## MnCu4S5 (space group I-4), -2% (001) biaxial strain
PBEsol+DMFT results
largest local d moment surviving at long times in the paramagnet: 1.455 μB
largest equal-time local magnetic moment of any d shell: 2.400 μB
quasiparticle mass enhancement: 2.719

## NiTiO3 (space group Pnma)
rigid-ion Morse (force field) results
minimum optical phonon frequency ω_min at the Γ point (imaginary modes negative): 55.68 cm^-1

## NiAl3 (space group Pmmm), -1.6% (010) biaxial strain
PET-OMAD-S (machine-learned potential) results
elastic strain energy: 4.640 meV/atom
mean in-plane stress σ∥ (positive = tensile): -3.435 GPa

## Mg3MoN3 (space group Cmcm), (001)-plane biaxial strain: +1.6%, cell clamped out of plane
rSCAN results
average DOS within approximately ±0.4 eV of the Fermi level: 0.112 states/eV per atom

## Y3NiAl3Ge2 (space group P-62m)
DFT-LDA results
average volume per atom: 18 A^3/atom
experiment: volume = 19.31 Å³/atom (diffraction)

## Ni2Co7 (space group Immm), -1% (100) biaxial strain
r²SCAN results
average DOS within approximately ±0.2 eV of the Fermi level: 0.812 states/eV per atom
spin polarization around the Fermi energy: -68.62 %
highest spin magnetic moment among all atomic sites: 1.958 μB
elastic strain energy: 3.008 meV/atom
mean in-plane stress σ∥ (positive = tensile): -4.619 GPa

## Hg2Be4Se3Te3 (space group P3m1)
r²SCAN results
formation enthalpy: -0.4 eV atom⁻¹

## Nb5Si3 (space group I4/mcm), uniaxially strained by +3% along [100]
r²SCAN+SOC results
average DOS within approximately ±0.4 eV of the Fermi level: 0.407 states/eV per atom